Calculated properties

Calculations on SnZnK₂SeTe₃ (space group Cm, monoclinic) with hybrid DFT (HSE06) yield a calculated smallest direct gap of 0.841 eV.
With DFT (r2SCAN), we obtain for HgLi₄N₂ (space group R3̄m, rhombohedral) a hole mass (harmonic mean over directions) of 1.171 m_e.
With rev-vdW-DF2, we obtain for HgSiAsH (space group P3m1, trigonal) an energy of formation of 0.03 eV/atom.
Calculations on Ga2Al2Te3S3 (space group Cm) with rVV10 yield a bulk modulus of 34 GPa.
Calculations on CrB-type YSi (+1.6% [100] uniaxial strain, lateral dimensions fixed) with DFT (r2SCAN) yield a density of states within about 0.2 eV of the Fermi level of 0.479 states/eV per atom, a mean Fermi velocity of 4.770 10⁵ m/s, an energy relative to the unstrained cell of 2.934 meV/atom and a uniaxial stress, positive in tension of 2.682 GPa.
Calculations on LiNa₃B₂F₁₀ (space group C2/m, monoclinic) with vdW-DF-cx yield a calculated band gap of 6.98 eV.
Calculations on Fr₄SeS₅ (space group Cm, monoclinic) with DFT (r2SCAN) yield a mean electron mass of 0.66 m_e.
Calculations on WZrCrN₃ (space group P3m1, trigonal) with r2SCAN+rVV10 yield a volume of 10.1 Å³/atom.
Calculations on Zn₃MgSe₄ (space group Pm, monoclinic) with WC yield a hole mass (harmonic mean over directions) of 0.305 m_e.
Calculations on AlAgS₂ (space group P3m1, trigonal) (biaxially strained by +1% in the (101̄0) plane) with SCAN+rVV10 yield a volume of 18.3 Å³/atom. When unstrained AlAgS2 (P3m1) is measured, the volume is 18.14 Å³/atom (diffraction).
Calculations on monoclinic BaBiO3 (space group C2/m) (+1% biaxial strain in the (001) plane) with SevenNet-l3i5 (machine-learned potential) yield an energy relative to the unstrained cell of 1.716 meV/atom and a mean in-plane stress, positive in tension of 1.586 GPa.
With DFT-PBEsol, we obtain for Cd₂Be₂STe₃ (space group Pmm2, orthorhombic) a transverse speed of sound in a polycrystal of 2.025 km/s and an elastic Debye temperature of 230.0 K.
With DFT (r2SCAN), we obtain for Sr₂SeTe (space group P4/mmm, tetragonal) a volume of 34.5 Å³/atom.
With HSE12s, we obtain for SnAg₅ (space group R32, rhombohedral) (remark: doubtful: the k-mesh, or the interpolation on it, may be too coarse) a density of states within about 0.2 eV of the Fermi level of 0.254 states/eV per atom.
With HISS, we obtain for NaCl2 (space group C2/m) (remark: doubtful: it relaxed to a cell whose proportions differ from the given one's by over 8%; without LO-TO splitting) a top optical phonon of 559 cm-1.
With PET-OMat-S (machine-learned potential), we obtain for PbSrNa₂Br₆ (space group R3, rhombohedral) an elastic constant C44 of 8.24 GPa, a Poisson's ratio (Hill average) of 0.327, a longitudinal speed of sound in a polycrystal of 2.628 km/s, a transverse speed of sound in a polycrystal of 1.333 km/s and an elastic Debye temperature of 136.1 K.